formula	symmetry	case	measured	method	remark	result
Al2CdPt	P-3m1	(10-10) surface, film thickness 14.2 Å	-	DFT (PBEsol)	-	theoretical band gap 0.00 eV
ordered W0.5Mo0.5Te2	Cm	2D sheet, 1 ML	-	r2SCAN+rVV10	-	average nearest-neighbor distance 2.720 angstrom; thickness excluding van der Waals radii 3.597 angstrom; lattice parameter a 3.539 angstrom; b-axis length 6.131 angstrom
Zn2Cd3MgO6	P3m1	-	-	r2SCAN meta-GGA	-	lattice parameter a 3.397 angstrom; unit-cell edge length c 16.89 angstrom
byströmite (magnesium antimonate)	-	-	a = 4.68, c = 9.21 Å (bystromite, natural mineral), density 5.7 g/cm³ (bystromite, natural mineral)	r2SCAN meta-GGA	-	lattice parameter a 4.667 angstrom; unit-cell edge length c 9.265 angstrom; crystal density 5.987 g/cm³; average nearest-neighbor distance 1.991 angstrom; minimum distance between any two atoms 1.980 angstrom
Al4PdNiO8	F-43m	-	-	revPBE	-	magnetization M 0.01 Bohr magnetons per atom
MgCu2Sn	P63/mmc	Pb substituting for Sn, 1 in 6	-	DFT (PBEsol)	doubtful: it includes the strain energy of another functional's geometry	substitutional energy 0.75 eV
Mo2WNbSe8	P-6m2	Se-site Bi (site 4 of 4), 1 of 24 replaced	-	LAK	-	density of states within about 0.4 eV of the Fermi energy 0.354 states/eV per atom
ZnMn3F8	P2/m	-	-	HSEsol	-	maximum local spin moment 4.652 Bohr magnetons
2H-elemental silicon	-	(11-20) surface, 11.4 Å film with H-terminated surfaces	bulk Si (4-layer polytype, P63/mmc): band gap 1.2 eV (optical transmission)	HSE06 hybrid DFT	-	theoretical band gap 1.76 eV
ScAlO3 (scandium orthoaluminate)	R-3	-	ScAlO3 (orthorhombic perovskite, Pnma): bulk modulus 218 GPa (298 K)	rigid-ion Morse (force field)	-	bulk modulus B0 238 GPa
ordered In0.5Al0.5P0.25As0.75	Cm	-	-	DFT-LDA	-	average volume per atom 24.0 Å³ per atom
RuCoAl2	P4/mmm	-	-	DFT (PBEsol)	-	enthalpy of formation -0.60 eV atom⁻¹
NbSSe	P-3m1	W substituting for Nb, 1 in 8	-	DFT-LDA	doubtful	density of states within about 0.4 eV of the Fermi energy 0.639 states/eV per atom
ordered Mg0.25Cd0.25Zn0.5S	P3m1	(11-20) surface, film thickness 3.9 Å	-	r2SCAN meta-GGA	doubtful: it includes the strain energy of another functional's geometry	surface energy 0.43 J/m²
AlSc2N3	C2/m	(100) surface, film thickness 9.2 Å	-	DFT (PBEsol)	-	surface energy 3.01 J/m²
BiInZnNi	P3m1	(11-20) surface, film thickness 8.6 Å	-	MACE-MPA-0 (machine-learned potential)	-	surface energy 0.56 J/m²
ordered Cs1.5K0.5Ag2TiTe4	Amm2	-	-	r2SCAN meta-GGA	-	average volume per atom 35.9 Å³ per atom
high-pressure rhombohedral KO3Cl	-	(11-20) surface, film thickness 11.4 Å	-	r2SCAN meta-GGA	-	ionization energy 6.78 eV
Zn2AsBr	R3m	-	-	PBE+D3(BJ)	-	enthalpy of formation -0.35 eV atom⁻¹
AlZrC2	P4/mmm	(110) surface, film thickness 6.8 Å	-	DFT-LDA	-	vacuum work function 4.55 eV
Al2PdLi	Fm-3m	Pd-site Ni, with 25% nickel	-	MS2	doubtful	density of states within about 0.4 eV of the Fermi energy 0.218 states/eV per atom
CrTiC2	R-3m	(11-20) surface, film thickness 8.8 Å	-	DFT-LDA	doubtful: it includes the strain energy of another functional's geometry	surface energy 3.38 J/m²
ordered In0.6Al0.4P0.4As0.6	Cm	neutral Al-site vacancy (site 2 of 2), supercell of 30 atoms	-	r2SCAN+D4	doubtful: the moment doesn't fit the electron count, so bands are partly filled on this k-mesh	net μ_spin per cell 1.667 Bohr magnetons; maximum local spin moment 0.260 Bohr magnetons
InBP2	P3m1	(11-20) surface, 3.7 Å film	-	DFT (PBE)	-	surface energy 0.06 J/m²